Simulation summary

| Formula | Symmetry | Method | Volume [Å³/atom] | measured |
|---|---|---|---|---|
| WCr₃B₄ | Imm2 | r2SCAN meta-GGA | 8.9 | - |
| KTlF₂ | P2₁/m | r2SCAN+rVV10 | 19.7 | - |
| NdMg5Ni | Cmcm | r2SCAN meta-GGA | 21.9 | volume = 22.02 Å³/atom (293 K, diffraction) |
| HgF₂ | P3̄m1 | rev-vdW-DF2 | 15.3 | HgF2 (Fm-3m): volume = 14.17 Å³/atom (diffraction) |
| CuAlTe₂ | P4̄2m | r2SCAN+D4 | 26.6 | - |
| Fe₂Co₃Al₅ | R3̄m | r2SCAN meta-GGA | 11.4 | - |
| Ca₃BN₃ | P4/mmm | r2SCAN meta-GGA | 14.6 | volume = 14.78 Å³/atom (diffraction) |
| Ti₃IrGa₅ | P6̄2m | r2SCAN meta-GGA | 15.7 | - |
| RbY(SeO₃)Cl₂ | P1̄ | r2SCAN meta-GGA | 24.2 | - |
| Ca3AsO | Pm-3m | r2SCAN meta-GGA | 20.4 | - |
| AuPbGe | P6₃mc | r2SCAN+rVV10 | 23.4 | - |
| RhSi | P6₃/mmc | r2SCAN meta-GGA | 14.6 | RhSi (P21/c): volume = 13.04 Å³/atom (diffraction) |